cubic ScNi (Pm-3m)
functional: r2SCAN-L
heat of formation: -0.49 eV/atom
experiment: formation enthalpy -89.4 kJ/mol (powder, direct synthesis calorimetry)